PBEsol+D3 predicts that a 2D sheet of In₃Se₂S in Cm (2L) has a computed smallest direct gap of 1.251 eV.

PBE predicts that the (110) surface of zinc-blende AlP in F-43m (3.9 Å film) has a computed smallest direct gap of 2.455 eV. When bulk AlP (zincblende, F-43m) is measured, the smallest direct gap is 3.63 eV (4 K, optical).

HSE03 predicts that an ordered Ga₀.₂Al₀.₈P(112̄0) slab in R3m (slab thickness = 3.9 Å) has a computed smallest direct gap of 2.832 eV.

HSE06 gives a sheet of SnGeSb4Se8 in C2/m (1 layer) a computed smallest direct gap of 1.073 eV.

HSE06@PBE gives a (100) slab of stishovite (silica) (slab thickness = 6.4 Å) a computed smallest direct gap of 6.500 eV. Experiment gives bulk SiO2 (P42/mnm) an optical gap of 8.75 eV (single crystal, 290 K, optical absorption threshold).

PBE gives ScAlN2 in R-3m a computed smallest direct gap of 2.547 eV.

HSE06 predicts that a (111) slab of cubic diamond (carbon) (hydrogen-terminated film, 12.3 Å thick) has a computed smallest direct gap of 3.309 eV. In the lab, bulk C (diamond, Fd-3m) shows a smallest direct gap of 7.02 eV (single crystal, 295 K, type IIb, optical).

HSE06@PBE gives a t-hafnium oxide(100) slab (slab thickness = 14.4 Å) a computed smallest direct gap of 5.548 eV. In the lab, bulk HfO2 (phase not stated) shows a smallest direct gap of 5.9 eV.